Calculated properties

With HSE06, we obtain for Ta₂IrCo₃Ni₂ (space group Cmmm) a magnetic moment of 0.24 Bohr magnetons per atom.

Calculations on Ni₅Co₂Sn (space group I4/mmm) (at 10 GPa) with HSE03 yield a magnetic moment of 0.86 Bohr magnetons per atom.

Calculations on Cu₂MnSn (space group Fm-3m) (spins parallel) with TM yield a magnetic moment of 0.96 Bohr magnetons per atom. In the lab, Cu2MnSn (Fm-3m) shows a saturation moment per atom of 1.02 μB.

With PBEsol, we obtain for Mn2NiIn3 (space group P4/mmm) (+1% biaxial strain in the (110) plane) a magnetic moment of 1.02 Bohr magnetons per atom.

Calculations on MnGe (space group P2₁3) (-1.5% uniaxial strain along [001]) with r²SCAN yield a magnetic moment of 1.10 Bohr magnetons per atom. Measurements on unstrained MnGe (B20, P213) find a saturation moment per atom of 0.95 μB (in a saturating field, 5 K, approximate; field-induced technical saturation above about 13 T, helimagnet, magnetization curves).

Calculations on MoFe₂Pt₃ (space group P4/mmm) (-2.4% biaxial strain in the (001) plane, other dimensions held) with PBEsol yield a magnetic moment of 1.03 Bohr magnetons per atom.

Calculations on UNI (space group P4/nmm) with rVV10 yield a magnetic moment of 0.67 Bohr magnetons per atom.

Calculations on Re₃S₃SeTe₂ (space group Cm) with HSE06+D3(BJ) yield a magnetic moment of 0.11 Bohr magnetons per atom.

Calculations on V₅Ni (space group P6₃/mmc) (on the lattice of Ta5Ni) with BLYP yield a magnetic moment of 0.00 Bohr magnetons per atom.

With LDA (VWN), we obtain for Mn₂CoIn (space group F-43m) (remark: doubtful) a magnetic moment of 0.49 Bohr magnetons per atom. In the lab, it shows a saturation moment per atom of 0.475 μB (polycrystal, 5 K, SQUID).

With HSE06, we obtain for CsCrTe₂ (space group R3m) a magnetic moment of 0.75 Bohr magnetons per atom.

Calculations on SnReF6 (space group R-3) (on the lattice of PbReF6) with r²SCAN yield a magnetic moment of 0.38 Bohr magnetons per atom.

Calculations on SrIrRhO₆ (space group P-31c) with LDA yield a magnetic moment of 0.17 Bohr magnetons per atom.

With LDA, we obtain for FeTiAs (space group P-62m) a magnetic moment of 0.46 Bohr magnetons per atom.

With PBEsol, we obtain for Mn₁₃Fe₃ (space group Amm2) (-2.4% biaxial strain in the (100) plane) (remark: doubtful) a magnetic moment of 0.05 Bohr magnetons per atom.

With r²SCAN, we obtain for Rb₃CrTe₄ (space group I-43m) (-1.5% biaxial strain in the (001) plane) a magnetic moment of 0.12 Bohr magnetons per atom.

Calculations on ScMn₂B₆ (space group Immm) (spins alternating (010) planes) with PBEsol yield a magnetic moment of 0.00 Bohr magnetons per atom.

Calculations on CuFeBi (space group P4/nmm) with rVV10 yield a magnetic moment of 0.81 Bohr magnetons per atom.

Calculations on Hf₂MnCo₃ (space group R-3m) (-1.5% biaxial strain in the (0001) plane) with PBEsol+SOC yield a magnetic moment of 0.37 Bohr magnetons per atom.

With r²SCAN, we obtain for Mn₃Se₄ (space group Fd-3m) a magnetic moment of 0.44 Bohr magnetons per atom.

Calculations on FePd₅ (space group Cmmm) with PBEsol yield a magnetic moment of 0.81 Bohr magnetons per atom.

With LDA, we obtain for MnO₂ (space group Pnnm) (+0.5% biaxial strain in the (001) plane) a magnetic moment of 0.00 Bohr magnetons per atom.

With r²SCAN, we obtain for GdAgAl₄Ge₂ (space group R-3m) a magnetic moment of 0.90 Bohr magnetons per atom.

Calculations on Rb₂LiMnH₆ (space group P-3m1) with PBEsol yield a magnetic moment of 0.20 Bohr magnetons per atom.

With HSE06, we obtain for CoFe₅ (space group Amm2) (+2.4% uniaxial strain along [100], other dimensions held) a magnetic moment of 2.64 Bohr magnetons per atom.

Calculations on GdAgOSe (space group P4/nmm) with mBEEF yield a magnetic moment of 1.75 Bohr magnetons per atom.

With PBEsol, we obtain for Co₈Sn (space group I4/mmm) (spins alternating (001) planes) a magnetic moment of 0.00 Bohr magnetons per atom.

With HSE06, we obtain for VCd₃ (space group Pm-3m) a magnetic moment of 0.86 Bohr magnetons per atom.

Calculations on Co₅Cu₃ (space group R-3m) (+0.75% biaxial strain in the (0001) plane) with PBEsol yield a magnetic moment of 1.05 Bohr magnetons per atom.

With PBEsol, we obtain for MnRh3Ga2 (space group P-3m1) (spins up-down-up-down) a magnetic moment of 0.00 Bohr magnetons per atom.

With HSE06, we obtain for Ni₁₀HgAu (space group C2/m) (+2.25% shear strain between [010] and [100]) (remark: doubtful: the cells may be in different spin or electronic states, so their differences needn't come from the stated change) a magnetic moment of 0.75 Bohr magnetons per atom.

Calculations on Mn₃GeN₂ (space group P6₃/mmc) with SOGGA11 yield a magnetic moment of 0.70 Bohr magnetons per atom.